According to DFT-HSE06, Mo4C3 (Cmmm) (remark: doubtful: it includes the strain energy of another functional's geometry) has a formation energy of -0.01 eV per atom.
In experiments on Li3Tl (Fm-3m) at ambient pressure, the volume is 18.55 Å³/atom (diffraction). According to DFT-HSE06, Li3Tl (Fm-3m) (at 3 GPa) has a volume of 16.6 Å³ per atom.
According to HSEsol, RhCu5 (P4/mmm) has a volume of 11.8 Å³ per atom.
At the DFT-HSE06 level, HgCd2S2Se (I-4m2) shows a theoretical smallest direct gap of 1.286 eV.